DFT results

Zr5BeSn3 (space group P63/mcm) by r2SCAN -> E_f -0.62 eV/atom
magnesium thiogallate (MgGa2S4) (space group I-4) by r2SCAN -> E_f -1.08 eV/atom
ScSbSe3 (space group R3m) by r2SCAN+D4 -> E_f -1.09 eV/atom
Li2TiGe2O7 (space group C2/c) by r2SCAN -> E_f -2.31 eV/atom
SrMn2Bi2 (space group P-3m1) by r2SCAN -> E_f -0.47 eV/atom
spinel nickel chromite (space group Fd-3m) by r2SCAN -> E_f -2.04 eV/atom [lab value: formation enthalpy -1375.7 kJ/mol (cubic, 298 K)]
carobbiite (potassium fluoride) by r2SCAN0 -> E_f -2.96 eV/atom [lab value: formation enthalpy -563 kJ/mol, or -2.92 eV/atom (standard enthalpy)]
2H-cuprous chromite by r2SCAN -> E_f -1.76 eV/atom [lab value: CuCrO2 (delafossite 3R, R-3m): formation enthalpy -670.8 kJ/mol (powder, 298 K, third-law analysis of literature emf data with measured heat capacity)]
NaSnC6 (space group P-1) by r2SCAN+rVV10 -> E_f -0.05 eV/atom
SrB (space group Cmcm) by r2SCAN -> E_f -0.10 eV/atom
Li2TcCl6 (space group P-31m) by r2SCAN -> E_f -1.44 eV/atom
RbAuMo2F6 (space group Fm-3m) by r2SCAN+U -> E_f -2.06 eV/atom
magnesium hexafluorozirconate (MgZrF6) (space group Imm2) by r2SCAN -> E_f -3.93 eV/atom
AgH3SO5 (space group P1) by r2SCAN -> E_f -1.06 eV/atom
lithium metaarsenate (LiAsO3) (space group C2/c) by r2SCAN+D4 -> E_f -1.73 eV/atom
NaEuO2 (space group R-3m) by r2SCAN -> E_f -2.57 eV/atom